DFT results

strontium orthogermanate (No. 11) / GGA-PBEsol (remark: without LO-TO splitting) / highest-frequency Γ mode without LO–TO splitting: 726 1/cm
In2S3 (R-3c) / PET-OMAD-S (machine-learned potential) (remark: without LO-TO splitting) / highest-frequency Γ mode without LO–TO splitting: 334 1/cm; vs experiment: In2S3 (beta, I41/amd): highest zone-centre phonon = 368 cm⁻¹ (300 K, Raman)
LiTiRhPb (No. 216) / r²SCAN (remark: without LO-TO splitting) / highest-frequency Γ mode without LO–TO splitting: 380 1/cm
GeNb2GaSb2 (P-4m2) / GGA-PBEsol (remark: without LO-TO splitting) / highest-frequency Γ mode without LO–TO splitting: 245 1/cm